Simulation summary

According to TASK, ordered CuGa0.5Al0.5O2 (space group Pnnm) ((001) in-plane biaxial strain of -4.5%) has a mean electron mass of 0.69 electron masses.
At the GGA-PBEsol level, MgZn2O3 (space group Imm2) shows a mean electron mass of 0.22 electron masses.
According to PET-OMAD-S (machine-learned potential), ordered In0.5Ga0.5As0.5Sb0.5 (space group Pmm2) ((001) in-plane biaxial strain of -0.75%) has a lowest optical phonon at the zone centre (negative if imaginary) of 48.57 cm⁻¹.
According to r²SCAN, TaN (space group P6_3/mmc) (ε_biax = -4.5% in the (0001) plane, all other strains zero) has a lowest optical phonon at the zone centre (negative if imaginary) of 162.5 cm⁻¹.
According to GLLB-SC, Sr3ReH7 (space group P6_3/mmc) has a hole mass (harmonic mean over directions) of 2.626 m_e.
At the GGA-PBE level, Mg10InPb (space group P-62m) shows an energy of formation of -0.03 eV per atom.
At the r2SCAN+rVV10 level, InS (space group C2/m) ((001) in-plane biaxial strain of +1%) shows a volume of 23.4 Å³ per atom. In the lab, unstrained InS (Pnnm) shows a volume of 23.29 Å³/atom (diffraction).
At the GGA-PBEsol level, Sr2TiRuO6 (space group P4/mmm) shows a density of states within about 0.2 eV of the Fermi level of 0.373 states/eV per atom.
According to GGA-PBE, Ba-122 (BaFe2As2) (remark: doubtful) has a volume of 20.0 Å³ per atom. Experimentally, it has a volume of 20.43 Å³/atom (293 K, diffraction).
According to GGA-PBEsol, MgIr2O4 (space group Fd-3m) (+1% biaxial strain in the (001) plane) has a density of 9.618 g/cm³, a mean distance to the nearest neighbour of 2.057 Å, a shortest distance from O to its first shell of neighbours of 2.051 Å, a longest distance from O to its first shell of neighbours of 2.076 Å and a strain normal to the (001) plane of -1.410 %.
According to GGA-PBEsol, Pb3Zr2TiO9 (space group Pm) has a calculated smallest direct gap of 2.802 eV.
At the GGA-PBE level, PrMnPb2 (space group P-62m) shows an energy of formation of 0.02 eV per atom.